Simulation summary

Calculations on In substituting for V in VMoO5 (space group P4/n) (1 in 4) with HISS (remark: doubtful) yield a calculated maximum gap around the Fermi energy of 2.922 eV. In experiments on undoped VMoO5 (P4/n), the optical gap is 0.9 eV (direct allowed plot, lower of two edges, photoacoustic spectroscopy). Calculations on a neutral Se vacancy (site 2 of 3) in Mg2Cd4Se3Te3 (space group Cm) (36-atom cell) with DFT-HSE06 yield a calculated maximum gap around the Fermi energy of 1.913 eV and a calculated energy of the lowest unoccupied state relative to the highest occupied state of 1.913 eV. Calculations on arsenic replacing phosphorus (As_P) (site 1 of 2) in orthorhombic ordered InP₀.₇₅Sb₀.₂₅ (space group Pmm2) (1 in 12) with HISS yield a calculated maximum gap around the Fermi energy of 0.938 eV and a calculated energy of the lowest unoccupied state relative to the highest occupied state of 0.938 eV. Calculations on monoclinic AlIn₅As₃Sb₃ (space group Pm) with DFT-HSE06 yield a calculated maximum gap around the Fermi energy of 0.338 eV and a calculated energy of the lowest unoccupied state relative to the highest occupied state of 0.338 eV. With v2-sregTM, we obtain for monoclinic AgNCO (space group P2₁/m) a calculated maximum gap around the Fermi energy of 3.065 eV and a calculated energy of the lowest unoccupied state relative to the highest occupied state of 3.065 eV. With DFT-HSE06, we obtain for Mg2PN3 (space group Cmc21) a calculated maximum gap around the Fermi energy of 5.130 eV and a calculated energy of the lowest unoccupied state relative to the highest occupied state of 5.130 eV. As measured, it has a band gap of 5.0 eV (powder, diffuse reflectance). With DFT-HSE06, we obtain for Rb2HgSnTe4 (space group I-42m) a calculated maximum gap around the Fermi energy of 1.439 eV and a calculated energy of the lowest unoccupied state relative to the highest occupied state of 1.439 eV. Calculations on Ga8P5As3 (space group R3m) with r2SCAN+D4 yield a calculated maximum gap around the Fermi energy of 1.380 eV and a calculated energy of the lowest unoccupied state relative to the highest occupied state of 1.380 eV. Calculations on Bi substituting for Ca in Ca2Al2O5 (space group Ima2) (1 in 8) with DFT-HSE06 yield a calculated maximum gap around the Fermi energy of 2.730 eV, a calculated energy of the lowest unoccupied state relative to the highest occupied state of 1.662 eV, a cell spin magnetic moment of 1 μB and a highest spin moment of any atom of 0.154 μB. Calculations on monoclinic Pb₃CdSnTe₅ (lead cadmium tin telluride) (space group Cm) with DFT-PBEsol yield a calculated maximum gap around the Fermi energy of 0.265 eV and a calculated energy of the lowest unoccupied state relative to the highest occupied state of 0.265 eV. With LAK, we obtain for tetragonal PtS (platinum sulfide) (space group P4₂/m) a calculated maximum gap around the Fermi energy of 0.537 eV and a calculated energy of the lowest unoccupied state relative to the highest occupied state of 0.537 eV. As measured, PtS (tetragonal, B17, P42/mmc) has an optical gap of 0.8 eV (polycrystal). With DD-RSH-CAM, we obtain for orthorhombic HgCd₃S₃Te (space group Pmm2) a calculated maximum gap around the Fermi energy of 1.113 eV and a calculated energy of the lowest unoccupied state relative to the highest occupied state of 1.113 eV. Calculations on a neutral vacancy on the strontium sublattice (V_Sr) (11-fold site) in triclinic Sr₂Mg₂Sb₃ (strontium magnesium antimonide) (space group P-1) (28-atom cell) with DFT-HSE06 yield a calculated maximum gap around the Fermi energy of 0.618 eV and a calculated energy of the lowest unoccupied state relative to the highest occupied state of 0.000 eV. With DFT-HSE06, we obtain for a neutral vacancy on the germanium sublattice (V_Ge) in trigonal AcBeGeH (space group P3m1) (36-atom cell) a calculated maximum gap around the Fermi energy of 0.650 eV and a calculated energy of the lowest unoccupied state relative to the highest occupied state of 0.000 eV. Calculations on Rb substituting for Ba in BaNiO3 (space group P63mc) (1 in 6) with DFT-HSE06 yield a calculated maximum gap around the Fermi energy of 3.075 eV and a calculated energy of the lowest unoccupied state relative to the highest occupied state of 0.000 eV. Calculations on neutral oxygen at an interstitial site (Oᵢ) in trigonal KNaTiF₆ (potassium sodium titanium fluoride) (space group P312) (27-atom cell) with DFT-r2SCAN yield a calculated maximum gap around the Fermi energy of 3.563 eV and a calculated energy of the lowest unoccupied state relative to the highest occupied state of 3.563 eV. With DFT-HSE06, we obtain for bromine replacing oxygen (Br_O) (next to 3 Ga) in rhombohedral InGaZnO₄ (indium gallium zinc oxide) (space group R3m) (1 in 28) a calculated maximum gap around the Fermi energy of 2.513 eV and a calculated energy of the lowest unoccupied state relative to the highest occupied state of 0.000 eV. Experiment gives undoped InGaZnO4 (R-3m) a band gap of 3.5 eV (single crystal). Calculations on scheelite VScO₄ with PBEsol0 yield a calculated maximum gap around the Fermi energy of 4.691 eV and a calculated energy of the lowest unoccupied state relative to the highest occupied state of 4.691 eV. In the lab, VScO4 (I41/amd) shows an optical gap of 3.49 eV (77 K, lowest band of the luminescence excitation spectrum). With DFT-r2SCAN, we obtain for cubic NiPtC₆N₆ (space group Fm-3m) a calculated maximum gap around the Fermi energy of 3.406 eV and a calculated energy of the lowest unoccupied state relative to the highest occupied state of 3.406 eV. Calculations on arsenic replacing sulfur (As_S) in monoclinic KAuCdS₂ (potassium gold cadmium sulfide) (space group P2/c) (1 in 12) with DFT-HSE06 yield a calculated maximum gap around the Fermi energy of 1.496 eV, a calculated energy of the lowest unoccupied state relative to the highest occupied state of 1.218 eV, a cell spin magnetic moment of 1 μB and a highest spin moment of any atom of 0.322 μB. Calculations on zinc replacing germanium (Zn_Ge) in CaIrO3-type MgGeO₃ (1 in 6) with optB88-vdW yield a calculated maximum gap around the Fermi energy of 2.417 eV and a calculated energy of the lowest unoccupied state relative to the highest occupied state of 0.000 eV. Experiment gives undoped MgGeO3 (Pbca) an optical gap of 5.68 eV (polycrystal, 295 K, diffuse reflectance). Calculations on cadmium replacing indium (Cd_In) (next to 3 As and 1 Sb) in trigonal Al₆In₂AsSb₇ (space group P3m1) (1 in 6) with DFT (LDA) yield a calculated maximum gap around the Fermi energy of 0.450 eV and a calculated energy of the lowest unoccupied state relative to the highest occupied state of 0.000 eV. With DFT-HSE06, we obtain for boron replacing carbon (B_C) (4-fold site) in orthorhombic Ca₃C₃Cl₂ (space group Cmcm) (8.33% B) (remark: doubtful: a hybrid seldom loses a moment, so this one has probably kept a false state from its start) a calculated maximum gap around the Fermi energy of 1.728 eV, a calculated energy of the lowest unoccupied state relative to the highest occupied state of 0.000 eV, a cell spin magnetic moment of 0.000 μB and a highest spin moment of any atom of 0.000 μB. With DSH, we obtain for a neutral Sc-on-In antisite (site 2 of 3) in Sc3In3AlN7 (space group R3m) (42-atom cell) a calculated maximum gap around the Fermi energy of 2.612 eV and a calculated energy of the lowest unoccupied state relative to the highest occupied state of 2.612 eV.